First-principles data

formula & symmetry & functional & result & measured \\
\hline
Pb$_2$YPdO$_6$ & Cmmm & DFT-r2SCAN & magnetic moment 0.00 μB per atom & - \\
AuBi & P63/mmc & DFT-r2SCAN & density ρ 13.14 g/cc; signed distance to the hull of all other phases (positive above) -9 meV per atom; cohesive energy 2.86 eV/atom; DOS at E$_F$ 0.42 per eV per atom & - \\
CaSn2F6 & P1 & r²SCAN+rVV10 & V/N 15.1 Å3/atom & CaSn2F6 (P-1): volume 16.73 Å³/atom (diffraction) \\
NaCaP & Pnma & r²SCAN+rVV10 & density ρ 2.14 g/cc; cohesive energy 3.25 eV/atom & - \\
OsGa$_2$Ge & P4$_2$/mnm & DFT-r2SCAN & V/N 17.9 Å3/atom & - \\
K2Mo2O7 & P-1 & DFT-r2SCAN & heat of formation -2.25 eV/atom & - \\
NaSrHfSbO$_6$ & F-43m & DFT-r2SCAN & density ρ 6.49 g/cc; signed distance to the hull of all other phases (positive above) 9 meV per atom; cohesive energy 5.59 eV/atom & - \\
ReAl$_4$ & Im-3m & linear response in PBEsol & λ 0.80 & - \\
NiSi$_3$P$_3$ & Imm2 & DFT-r2SCAN & density ρ 3.18 g/cc; signed distance to the hull of all other phases (positive above) 39 meV per atom; cohesive energy 4.37 eV/atom; DOS at E$_F$ 0.22 per eV per atom & - \\
NaAl(CO$_3$)$_2$ & R-3 & DFT-r2SCAN & magnetic moment 0.00 μB per atom & - \\
Sr$_2$Re$_3$O$_{12}$Cl & P-1 & DFT-r2SCAN & ion-clamped dielectric constant 2.63; lowest zone-center optical phonon frequency 30 1/cm; top of the phonon spectrum at Γ with the LO–TO correction applied 1025 1/cm & - \\
2H-TaSe$_2$ & P6$_3$/mmc & optB86b-vdW & magnetic moment 0.00 μB per atom & - \\
Rb$_2$ScNpO$_6$ & Fm-3m & DFT-r2SCAN & static dielectric constant ε$_0$ 23.5 & - \\
Sr$_2$HfZrO$_6$ & P2$_1$/c & DFT-HSE06 & static dielectric constant ε$_0$ 32.1 & - \\
KBr2Cl & P2/m & r²SCAN+rVV10 & heat of formation -1.12 eV/atom & - \\
β-Li$_3$PO$_4$ & - & DFT-r2SCAN & density ρ 2.51 g/cc; signed distance to the hull of all other phases (positive above) -151 meV per atom; cohesive energy 5.02 eV/atom & density 2.46 g/cm³ (lithiophosphate, measured specific gravity) \\